Crystal & Space group & Case & measured & Theory & Remark & Result \\
\hline
HgCdZnTe₃ & No. 156 & - & - & RPBE+D3 & doubtful: the gap is so narrow that the bands may be inverted & electron band mass 0.03 m0 \\
low quartz (silicon(IV) oxide) & - & - & band gap 9.0 eV (quartz, approximate) & GW (G₀W₀@PBE) & - & calculated electronic band gap 8.90 eV \\
Li₂MnO₂ & No. 164 & - & volume 9.38 Å³/atom (diffraction) & PBEsol & - & average volume per atom 9.1 Å3/atom \\
Hg₃SeTe₂ & No. 156 & -1.2% [0001] uniaxial strain & - & PBEsol & - & energy relative to the unstrained structure 0.890 meV atom⁻¹; stress along the uniaxial loading direction (positive for tension) -0.651 GPa \\
VTaTiC₃ & No. 156 & - & - & PET-OMat-S (machine-learned potential) & - & formation energy from the elements -0.68 eV/atom \\
Cs₂AgInI₆ & No. 123 & - & - & PET-OMAD-S (machine-learned potential) & - & isotropic shear modulus μ (Hill approximation) 9.23 GPa; E_VRH 24.03 GPa; elastic tensor component C11 40.42 GPa; elastic tensor component C12 10.81 GPa; elastic tensor component C13 10.88 GPa; elastic tensor component C33 35.67 GPa \\
PbSnO₂ & - & 2D sheet & - & WC & doubtful & IP 5.69 eV \\
beta-lithium orthophosphate & - & -1.5% (100) biaxial strain & unstrained Li3PO4 (Pmn21): volume 9.72 Å³/atom (diffraction) & PET-MAD-S 1.6 (machine-learned potential) & - & average volume per atom 9.4 Å3/atom \\